First-principles data

We ran MACE-MPA-0+D3(BJ) (machine-learned potential) on bismuth oxyselenide (I4/mmm, #139) and found that its mean atomic volume is 18.5 A^3/atom. In the lab, it shows a volume of 18.49 Å³/atom (diffraction).